Computed values

When orthorhombic K<sub>2</sub>VCl<sub>3</sub>F (Immm) (AFM stacking of FM (001) layers) is calculated with r2SCAN, the lattice constant a is 4.957 Å, the unit-cell parameter b is 4.151 Å, the unit-cell edge length c is 15.92 Å, the crystallographic density D<sub>x</sub> is 2.579 g/cm³ and the mean nearest-neighbour (NN) spacing is 2.555 Å. When hexagonal Hf<sub>3</sub>RhFe<sub>2</sub>Al<sub>3</sub> (P-62m) is calculated with r2SCAN, the lattice constant a is 7.043 Å, the unit-cell edge length c is 3.301 Å, the crystallographic density D<sub>x</sub> is 9.733 g/cm³ and the mean nearest-neighbour (NN) spacing is 2.590 Å. When Al2SiO5 (Pnnm) (at 8 GPa) is calculated with r2SCAN, the lattice constant a is 7.622 Å, the unit-cell parameter b is 7.781 Å, the unit-cell edge length c is 5.501 Å, the crystallographic density D<sub>x</sub> is 3.299 g/cm³, the mean nearest-neighbour (NN) spacing is 1.686 Å and the minimum distance from Al to its nearest neighbors is 1.791 Å. As measured, Al2SiO5 (Pnnm) has a = 7.793, b = 7.897, c = 5.556 Å (single crystal, single-crystal X-ray diffraction, on the paper's own axes). As measured, Al2SiO5 (andalusite, Pnnm) at ambient pressure has a density of 3.09 g/cm³. We ran r2SCAN on tetragonal Y<sub>2</sub>Co<sub>4</sub>Si<sub>3</sub>P (P4mm) and found that its lattice constant a is 3.868 Å, its unit-cell edge length c is 9.536 Å, its crystallographic density D<sub>x</sub> is 6.155 g/cm³, its mean nearest-neighbour (NN) spacing is 2.391 Å, its minimum distance from P to its nearest neighbors is 2.217 Å and its longest center-to-vertex distance in the P coordination polyhedron is 2.458 Å. We ran r2SCAN+D3(BJ) on triclinic C<sub>4</sub>H<sub>8</sub>N<sub>10</sub>O<sub>8</sub> (P-1) (external pressure of 4.5 GPa) and found that its lattice constant a is 5.563 Å, its unit-cell parameter b is 6.909 Å, its unit-cell edge length c is 7.485 Å, its crystallographic density D<sub>x</sub> is 2.195 g/cm³, its mean nearest-neighbour (NN) spacing is 1.194 Å and its minimum distance from O to its nearest neighbors is 1.221 Å. Measurements on C4H8N10O8 (P-1) find a = 5.769, b = 7.321, c = 8.406 Å (single crystal, 296 K, single-crystal X-ray diffraction, on the paper's own axes). We ran r2SCAN on tetragonal CoNi<sub>2</sub>Ga (P4/mmm) (biaxially strained by -3% in the (001) plane) and found that its lattice constant a is 3.501 Å, its unit-cell edge length c is 3.605 Å, its crystallographic density D<sub>x</sub> is 9.248 g/cm³, its mean nearest-neighbour (NN) spacing is 2.475 Å, its minimum distance from Co to its nearest neighbors is 2.475 Å and its longest center-to-vertex distance in the Co coordination polyhedron is 2.512 Å. When tetragonal ordered HfSi<sub>0.5</sub>Ge<sub>0.5</sub>O<sub>4</sub> (I-4m2) is calculated with r2SCAN, the lattice constant a is 6.607 Å, the unit-cell edge length c is 6.108 Å, the crystallographic density D<sub>x</sub> is 7.295 g/cm³ and the mean nearest-neighbour (NN) spacing is 1.754 Å. We ran r2SCAN+rVV10 on β-tin selenide (Cmcm) (external pressure of 2 GPa) and found that its lattice constant a is 4.204 Å, its unit-cell parameter b is 11.52 Å, its unit-cell edge length c is 4.166 Å, its crystallographic density D<sub>x</sub> is 6.507 g/cm³, its mean nearest-neighbour (NN) spacing is 2.699 Å and its minimum distance from Se to its nearest neighbors is 2.699 Å. Measurements on SnSe (orthorhombic, Pnma) at ambient pressure find a density of 6.18 g/cm³. When Ti6Si2BC (C2/m) (+2% biaxial strain in the (001) plane) is calculated with r2SCAN, the lattice constant a is 10.54 Å, the unit-cell parameter b is 3.287 Å, the unit-cell edge length c is 8.251 Å, the crystallographic density D<sub>x</sub> is 4.253 g/cm³, the mean nearest-neighbour (NN) spacing is 2.251 Å and the minimum distance from Si to its nearest neighbors is 2.638 Å. When tetragonal Cs<sub>2</sub>CaV<sub>2</sub>O<sub>7</sub> (I4/mmm) is calculated with PBE+U, the lattice constant a is 3.887 Å and the unit-cell edge length c is 24.60 Å. We ran HSE06 on RbSeO2F (P21/m) (-0.8% biaxial strain in the (001) plane) and found that its lattice constant a is 4.621 Å, its unit-cell parameter b is 6.279 Å, its unit-cell edge length c is 7.622 Å, its crystallographic density D<sub>x</sub> is 3.392 g/cm³, its mean nearest-neighbour (NN) spacing is 1.946 Å and its minimum distance from F to its nearest neighbors is 1.862 Å. When monoclinic Y<sub>4</sub>N<sub>2</sub>STe<sub>2</sub> (C2/m) (ε_[001] = -0.8%, uniaxial) is calculated with HSE06, the lattice constant a is 13.80 Å, the unit-cell parameter b is 4.007 Å, the unit-cell edge length c is 10.30 Å, the crystallographic density D<sub>x</sub> is 5.168 g/cm³, the mean nearest-neighbour (NN) spacing is 2.428 Å and the minimum distance from Y to its nearest neighbors is 2.129 Å. We ran r2SCAN on triclinic Cu<sub>2</sub>HgSnS<sub>2</sub>Se<sub>2</sub> (P1) (external pressure of 1 GPa) and found that its lattice constant a is 6.892 Å, its unit-cell parameter b is 6.937 Å, its unit-cell edge length c is 7.997 Å, its crystallographic density D<sub>x</sub> is 6.136 g/cm³, its mean nearest-neighbour (NN) spacing is 2.369 Å and its minimum distance from Sn to its nearest neighbors is 2.451 Å. When orthorhombic Ag<sub>2</sub>CdSnSSe<sub>3</sub> (Amm2) is calculated with r2SCAN, the lattice constant a is 8.409 Å, the unit-cell parameter b is 8.388 Å, the unit-cell edge length c is 12.37 Å, the crystallographic density D<sub>x</sub> is 5.449 g/cm³ and the mean nearest-neighbour (NN) spacing is 2.533 Å. We ran HSE06 on Ba2Cu2Cd2Te5 (P1) and found that its lattice constant a is 7.893 Å, its unit-cell parameter b is 9.189 Å, its unit-cell edge length c is 11.12 Å, its crystallographic density D<sub>x</sub> is 5.921 g/cm³, its mean nearest-neighbour (NN) spacing is 2.823 Å and its minimum distance from Cd to its nearest neighbors is 2.779 Å. We ran PBEsol on monoclinic Li<sub>2</sub>BeSiTe<sub>4</sub> (C2) and found that its lattice constant a is 8.896 Å, its unit-cell parameter b is 10.87 Å, its unit-cell edge length c is 6.291 Å, its crystallographic density D<sub>x</sub> is 4.335 g/cm³ and its mean nearest-neighbour (NN) spacing is 2.520 Å.